Simulation summary

Q: What does PET-OMat-S+D3(BJ) (machine-learned potential) give for In3GaSbAs3 (space group Pmm2) (-1% biaxial strain in the (001) plane)?
A: The strain-induced change in total energy is 1.281 meV per atom and the mean in-plane stress σ∥ (positive = tensile) is -0.709 GPa.

Task: estimate the DFT-PBEsol result for Cd3SiO5 (space group P4/nmm) (+1% biaxial strain in the (001) plane, other dimensions held).
Answer: mean nearest-neighbor separation 1.911 Å, distance from cadmium to the closest atom in its first coordination shell 2.153 Å and maximum first-shell bond length around cadmium 2.492 Å

Q: What does DFT-PBEsol give for ordered Hf0.25Ti0.75O2 (space group P-4m2, no. 115) ((100) plane strained biaxially by +1%, remaining dimensions unchanged)?
A: The mean nearest-neighbor separation is 1.970 Å, the distance from hafnium to the closest atom in its first coordination shell is 2.004 Å and the maximum first-shell bond length around hafnium is 2.173 Å.

Task: estimate the PBE+U result for NaLi2VF6 (sodium lithium vanadium fluoride) (space group P2_1/c, no. 14).
Answer: length of lattice vector a 5.426 Å, cell length b 5.350 Å, unit-cell edge length c 9.565 Å and angle β between the conventional lattice vectors a and c 122.9 deg

Q: What does r2SCAN+rVV10 give for W3TaSi5 (tungsten tantalum silicide) (space group Cm, no. 8)?
A: The mean density of states in a window of roughly ±0.2 eV centred on EF is 0.347 states/eV per atom.

Task: estimate the PET-MAD-S 1.6 (machine-learned potential) result for TiSn3Te8 (space group P-3m1) (remark: doubtful: it includes the strain energy of another functional's geometry).
Answer: formation enthalpy -0.3 eV/atom

Task: estimate the DFT-PBEsol result for a two-dimensional (2D) nanosheet of Sb2Se3.
Answer: electron affinity χ 4.9 eV

Task: estimate the r2SCAN+rVV10 result for HfMoN2 (hafnium molybdenum nitride) (space group P-3m1, no. 164).
Answer: mean density of states in a window of roughly ±0.2 eV centred on EF 0.272 states/eV per atom

Task: estimate the DFT-PBE result for ordered Mg0.5Zn0.5Se (space group P6_3mc, no. 186) (ε_biax = +2.4% in the (0001) plane).
Answer: strain-induced change in total energy 7.898 meV per atom and mean in-plane stress σ∥ (positive = tensile) 2.075 GPa

Task: estimate the LAK result for LiTaF3 (lithium tantalum fluoride) (space group P6_3/mmc, no. 194).
Answer: mean density of states in a window of roughly ±0.2 eV centred on EF 0.958 states/eV per atom

Q: What does PBE+D3(BJ) give for ordered SnSe1.5Te0.5 (space group P3m1, no. 156)?
A: The mean atomic volume is 26 Å3/atom.

Task: estimate the SevenNet-0 (machine-learned potential) result for the Ca-Li compound CaLi5 (space group P6/mmm, no. 191).
Answer: mean atomic volume 24 Å3/atom

Task: estimate the PET-OMat-S (machine-learned potential) result for Cd5MgS5Se (space group P31m, no. 157).
Answer: lowest zone-center optical phonon frequency (negative if imaginary) 45.10 cm⁻¹

Q: What does DFT-PBEsol give for GaNbO4 (space group C2/m)?
A: The mean atomic volume is 12 Å3/atom.
Experiment gives GaNbO4 (C2) a volume of 12.59 Å³/atom (diffraction).

Task: estimate the hybrid DFT (HSE06) result for GeBi2SeTe3 (space group R3m, no. 160) (remark: doubtful: the step to a band edge, which was taken from another method's bands, may not hold here).
Answer: theoretical energy gap 0.4 eV

Task: estimate the PW91 result for Mn3InC (manganese indium carbide) (space group Pm-3m, no. 221) (NSP calculation).
Answer: mean density of states in a window of roughly ±0.4 eV centred on EF 1.646 states/eV per atom

Task: estimate the PET-OMat-S (machine-learned potential) result for ordered InSb0.5As0.5 (space group P-4m2, no. 115).
Answer: formation enthalpy -0.2 eV/atom

Task: estimate the revPBE result for TaNbN2 (space group Imm2) (remark: without LO-TO splitting).
Answer: top zone-centre optical mode 575 cm⁻¹

Q: What does DFT (LDA) give for ZrSe2 (zirconium selenide) (space group P4_2/nmc, no. 137) (remark: doubtful: it includes the strain energy of another functional's geometry)?
A: The formation enthalpy is -1.1 eV/atom.

Q: What does DFT (r2SCAN) give for the Pd-Au-Sn compound PdAu3Sn (space group P3m1, no. 156)?
A: The mean atomic volume is 20 Å3/atom.

Task: estimate the DFT-PBEsol result for Na4BaS2I2 (space group P4/mmm, no. 123).
Answer: formation enthalpy -1.3 eV/atom

Task: estimate the DFT-PBEsol result for PbCaHfZrO6 (space group F-43m, no. 216).
Answer: lowest zone-center optical phonon frequency (negative if imaginary) -213.1 cm⁻¹

Task: estimate the hybrid DFT (HSE06) result for LaSc2SbO6 (space group R32).
Answer: theoretical direct band gap 1.952 eV

Task: estimate the PET-OMat-S (machine-learned potential) result for LiZnSb (lithium zinc antimonide) (space group P6_3mc, no. 186) (-2.4% strain applied along the [010] axis).
Answer: strain-induced change in total energy 2.294 meV per atom and longitudinal stress in uniaxial tension (+) or compression (−) -1.483 GPa